Calculations on pyrochlore WO$_3$ with DFT-r2SCAN yield an average volume per atom of 16.8 A^3/atom. In experiments on WO3 (P21/c), the volume is 13.24 Å³/atom (diffraction).